First-principles data

When a (221̄)-oriented monoclinic AlSbI₆ surface [C2/m] is calculated with r2SCAN+rVV10, the E_surf is 0.13 J/m².
We ran r2SCAN+rVV10 on tetragonal Zn₂GeSe₄ [I4̄2m] and found that its formation energy is -0.59 eV per atom.
We ran evGW0 from r2SCAN on monoclinic Zn₂MgSe₃ [Cc] and found that its minimum vertical QP gap in eigenvalue-only self-consistent GW with fixed W (evGW0) is 3.44 eV.
We ran r2SCAN meta-GGA on Hf3Co2In3 [P-62m] and found that its shear modulus of elasticity is 69 GPa and its Young's modulus E is 175 GPa.
When PrAgGa [Imm2] is calculated with r2SCAN meta-GGA, the density is 7.71 g/cm^3, the E_compound − E_competing phases is 3 meV per atom and the DOS(EF) is 0.51 per eV per atom.
We ran r2SCAN+rVV10 on monoclinic InBiSe₂ [C2/m] and found that its formation energy is -0.48 eV per atom.
When rhombohedral AlZn [R3̄m] is calculated with r2SCAN meta-GGA, the formation energy is 0.02 eV per atom.
When neutral V_{Sb} in monoclinic Sn₂Pt₃Sb₄ [Pm] (Sb-rich chemical potentials) is calculated with r2SCAN meta-GGA, the defect formation energy is 2.17 eV.
When neutral V_{Zn} in tetragonal ZnCd₃S₄ [I4̄2m] (Zn-rich chemical potentials) is calculated with r2SCAN+rVV10, the defect formation energy is 4.55 eV.
When a (021)-oriented monoclinic HgCu₂PbSeS₃ surface [Cm] is calculated with r2SCAN meta-GGA, the E_surf is 0.30 J/m².
When CaSn2O5 [Cmcm] is calculated with the study of doping limits (r2SCAN, against HSE06's band edges), the E_CBM − E_pin for n-type doping is -1.08 eV, the EF − EV at the p-type doping limit is 1.95 eV and the lesser of the p-type doping limit above EV and the n-type doping limit below EC is -1.08 eV.
We ran r2SCAN meta-GGA on monoclinic GaScLa₂O₆ [P2₁/c] and found that its r2SCAN high-frequency relative permittivity is 4.63.
We ran r2SCAN meta-GGA on Fᵢ in orthorhombic magnesium tin nitride and found that its binding energy of a single interstitial F atom is 0.98 eV, its partial atomic volume of a single added F atom is 10.9 Å³ and its change in total magnetic moment of the cell on adding one F atom is 1 μB.
We ran r2SCAN+rVV10 on a (0001)-oriented rhombohedral SnAg₃Te₃ surface [R3̄] and found that its E_surf is 0.41 J/m².
When zinc rhodate spinel is calculated with HSE06 hybrid DFT, the formation energy is -1.16 eV per atom.
When a (103)-oriented tetragonal ZnIr₂Cr surface [P4/mmm] is calculated with r2SCAN meta-GGA, the vacuum work function is 4.64 eV.
We ran r2SCAN meta-GGA on a (112)-oriented monoclinic Al₂GaAg₈ surface [C2/m] and found that its E_surf is 0.89 J/m².
We ran r2SCAN+rVV10 on a (100)-oriented cubic PbLa₃O surface [Pm3̄m] and found that its E_surf is 0.96 J/m².
When Heusler GaZrNi₂ [Fm3̄m] is calculated with DFT (PBEsol), the bulk modulus B is 170 GPa.
When a (103)-oriented orthorhombic Rh₄FeSi₂ surface [Pnma] is calculated with r2SCAN meta-GGA, the E_surf is 2.15 J/m².
When AgGaTe2 [I-42d] (temperature: 300, doping: 20) is calculated with scattering in proportion to the density of states in r2SCAN with spin-orbit coupling, the S (p = 10²⁰ cm⁻³, T = 300 K, τ⁻¹ ∝ DOS) is 38 μV/K.
We ran HSE06 hybrid DFT on rutile titanium(IV) oxide [P4₂/mnm] and found that its calculated electronic band gap is 3.39 eV. Experimentally, TiO2 (P42/mnm) has a band gap of 3.0 eV (rutile, direct).
We ran r2SCAN meta-GGA on monoclinic AuYTe₂ [Cm] and found that its density is 7.32 g/cm^3, its E_compound − E_competing phases is 36 meV per atom and its cohesion energy is 4.07 eV per atom.
When cubic Ni₆Y₁₂Te [Im3̄] is calculated with r2SCAN meta-GGA, the magnetic moment is 0.00 Bohr magnetons per atom.
We ran r2SCAN meta-GGA on CdIn2S4 [Fd-3m] and found that its magnetic moment is 0.00 Bohr magnetons per atom.
When monoclinic In₅CuLu₆O₁₈ [Cm] is calculated with r2SCANh, the formation energy is -2.72 eV per atom.
We ran r2SCAN+U on monoclinic SFWO and found that its volume is 12.7 Å3/atom. When it is measured, the volume is 12.57 Å³/atom (diffraction).
When hexagonal CrTiC₂ [P6₃/mmc] is calculated with r2SCAN meta-GGA, the volume is 9.1 Å3/atom.
We ran r2SCAN meta-GGA on a (102̄)-oriented monoclinic SnPtO₄ surface [P2/m] (remark: may be polar) and found that its E_surf is 1.56 J/m².
We ran r2SCAN meta-GGA on cubic Ga₂₆ReAs₂₇ [F4̄3m] and found that its density is 5.44 g/cm^3, its E_compound − E_competing phases is 44 meV per atom and its cohesion energy is 3.34 eV per atom.
When hexagonal GaMg₇ [P6̄m2] is calculated with r2SCAN meta-GGA, the density is 2.29 g/cm^3, the E_compound − E_competing phases is 48 meV per atom, the cohesion energy is 1.87 eV per atom and the DOS(EF) is 0.33 per eV per atom.
We ran r2SCAN meta-GGA on a (101̄0)-oriented hexagonal RuMn₃Ta₂ surface [P6₃/mmc] and found that its E_surf is 2.48 J/m².